First-principles data

Q: What does PET-OMAD-S (machine-learned potential) give for a neutral La-site vacancy (V<sub>La</sub>) (site 1 of 7) in La<sub>7</sub>RuPdTe<sub>2</sub> [Cm] (33-atom cell, chemical potentials of the pure elements)?
A: The formation energy is 1.3 eV.

Q: What does DFT-PBE give for calcite-type VBO<sub>3</sub> [R-3c]?
A: The density of states within about 0.4 eV of the Fermi level is 0.421 states/eV per atom, the spin polarisation near the Fermi level is 100 % and the largest spin moment on one atom is 1.891 μB.

Task: estimate the DFT (LDA) result for the (001) surface of rock-salt NaBr [Fm-3m] (11.9 Å film).
Answer: electron affinity 2.6 eV
In the lab, NaBr (Fm-3m) shows an electron affinity of 0.4 eV (experimental parameter quoted from the review by Poole et al.).

Q: What does DFT-r2SCAN give for YLuTaNbO8 [P2]?
A: The mean distance from Lu to its 8 nearest neighbours is 2.339 Å and the mean distance from Y to its 8 nearest neighbours is 2.359 Å.

Task: estimate the DFT-PBEsol result for Pd at the Ni position (Pd<sub>Ni</sub>) in IrCo<sub>2</sub>NiAl<sub>4</sub> [P4/mmm] (1 of 4 replaced) (remark: doubtful).
Answer: net spin moment of the cell 3.451 μB

Task: estimate the DFT-PBEsol result for ordered Hg<sub>0.75</sub>Zn<sub>0.25</sub>Se<sub>0.5</sub>Te<sub>0.25</sub>S<sub>0.25</sub> [Pm].
Answer: highest zone-centre vibration of the computed cell 248.7 cm⁻¹ and energy of mixing from Hg3ZnSe2Te2 and Hg3ZnSe2S2 in the Pm structure 17.58 meV/atom

Q: What does DFT-PBEsol give for a (100)-oriented surface of Sb<sub>2</sub>POCl [P4/nmm] (thickness t = 3.9 Å)?
A: The mean distance to the nearest neighbour is 2.377 Å, the distance between the film's outermost nuclei is 2.694 Å and the shortest distance between two atoms is 1.987 Å.

Task: estimate the DFT-PBEsol result for a (100)-oriented surface of tetragonal MoO<sub>2</sub> (thickness t = 6.9 Å).
Answer: surface energy 1.3 J/m²

Q: What does DFT (LDA) give for the (100) surface of ZrTiN [Pmn21] (7.8 Å film)?
A: The surface energy is 2.7 J/m².

Q: What does rSCAN give for Be3La2As4 [P-6m2]?
A: The volume is 24 Å³ per atom.

Task: estimate the PBEsol+D3(BJ) result for CaAl<sub>2</sub>Ge<sub>2</sub> [P-3m1].
Answer: density of states within about 0.2 eV of the Fermi level 0.114 states/eV per atom

Q: What does DFT (LDA) give for a sheet of 3R-MoSSe [R3m] (1 monolayer)?
A: The computed band gap is 1.7 eV.
When MoSSe (Janus 1H monolayer, P3m1) is measured, the optical gap is 1.75 eV (monolayer, 77 K, photoluminescence).

Q: What does PET-OMat-S (machine-learned potential) give for RhCuAg<sub>2</sub> [Cmmm]?
A: The formation energy is 0.2 eV per atom.

Task: estimate the DFT-PBEsol result for a sheet of ordered GaSe<sub>0.5</sub>S<sub>0.5</sub> (remark: doubtful).
Answer: ionization potential 5.9 eV

Task: estimate the DFT-PBEsol result for ordered In<sub>0.5</sub>Ga<sub>0.5</sub>Sb [P3m1].
Answer: lattice constant a 4.453 Å and lattice constant c 7.354 Å

Q: What does DFT-PBEsol give for a (010)-oriented surface of SnS [Pnma] (thickness t = 6.0 Å)?
A: The surface energy is 0.5 J/m².